Calculated properties

tetragonal Ni3Be2Ga [No. 123] / r2SCAN / density 7.48 g/cm3 / ΔE vs. competing phases 32 meV atom⁻¹ / cohesion energy 4.48 eV atom⁻¹ / D(E_F) 0.40 per eV per atom
CsRbTl2F4 [I4/mmm] / r2SCAN / atomic volume 20 Å^3/atom
Mn3F8 [P-1] / r²SCAN+U / site magnetic moment (max.) 4.15 μ_B / saturation magnetisation μ_0M_s 1.10 T / energy by which FM order is favored over the best competing order 1 meV per magnetic atom
tetragonal NaSr2LaTi4O12 [No. 111] / r²SCANh / magnetic moment per atom 0.0 μB per atom
La3Mg4Ag2 [P-62m] / r2SCAN / atomic volume 27 Å^3/atom
orthorhombic YIrGa [No. 62], spin-restricted / r2SCAN / formation energy from the elements -0.9 eV atom⁻¹
trigonal LuBe2C2 [No. 164] / r2SCAN / atomic volume 10 Å^3/atom
orthorhombic NaO3 [No. 44] / HSE06 / atomic volume 14 Å^3/atom [experimental value: volume = 13.33 Å³/atom (diffraction)]
rhombohedral PbLa2I2 [No. 166] / rev-vdW-DF2 / formation energy from the elements -1.2 eV atom⁻¹
beta-AuSe / r²SCAN+rVV10 / formation energy from the elements -0.1 eV atom⁻¹ [experimental value: formation enthalpy = -8.361 kJ/mol (powder, 298.15 K, EMF of solid-state galvanic cells)]
rhombohedral TlAu3Se2 [No. 166] / r²SCAN+rVV10 / density 9.21 g/cm3 / cohesion energy 3.31 eV atom⁻¹
Na2CuFe3O8 [C2/m] / r2SCAN / atomic volume 11 Å^3/atom